formula, space group, method, mean atomic volume [Å³ per atom], expt.
Mo-Ni compound MoNi8, "I4/mmm, #139", r²SCAN, 11, -
BaAg2SiS4, I222, r2SCAN+rVV10, 23, -
Sr2GdCu3O7 (strontium gadolinium copper oxide), "Pmmm, #47", r2SCAN+U, 13, -
Lu-Pd-Ga compound LuPdGa, "Pnma, #62", r²SCAN, 19, -
Zr-Zn-Pb compound Zr6ZnPb2, "P-62m, #189", r²SCAN, 23, -
Cu3AsTe4, "I-42m, #121", r²SCAN, 26, -
rutile SnO2, P42/mnm, r²SCAN, 12, volume = 11.92 Å³/atom (diffraction)
PdSbTe, "P2_13, #198", GGA-PBEsol, 23, volume = 23.27 Å³/atom (diffraction)
Ca-Al-Sn compound Ca2Al3Sn, "R-3m, #166", r²SCAN, 23, -
TlSn2Se3 (thallium tin selenide), "P-3m1, #164", r2SCAN+rVV10, 27, -
Mg3Ni2Ge (magnesium nickel germanide), "Fd-3m, #227", r²SCAN, 15, -
Ho-In compound HoIn2, "Cmmm, #65", r²SCAN, 25, -
Ag2BeSnS4 (silver beryllium tin sulfide), "I-42m, #121", r2SCAN+rVV10, 21, -
ScNi2Ge (scandium nickel germanide), "P6_3/mmc, #194", r²SCAN, 14, -
BiPtTe, P213, r2SCAN+rVV10, 25, -
KNaLaNbO5, "P4/nmm, #129", HSE06, 15, volume = 15.55 Å³/atom (diffraction)
CsSmGeSe4, P212121, r2SCAN+rVV10, 31, "volume = 31.04 Å³/atom (298 K, diffraction)"
Sc2AlSi (scandium aluminum silicide), "Amm2, #38", r²SCAN, 20, -
TiPN3, "C2/c, #15", r²SCAN, 10, -
LaIr3Ge2 (lanthanum iridium germanide), "P6/mmm, #191", r²SCAN, 18, -
Zn2AsN3, Cmc21, r²SCAN, 11, -
K4U5O15(TeO3)2, "P-1, #2", r²SCAN, 17, -
Y-Ag-Sn compound Y3Ag4Sn4, "Immm, #71", r²SCAN, 23, -
MgTa2S4 (magnesium tantalum sulfide), "P-3m1, #164", r2SCAN+rVV10, 18, -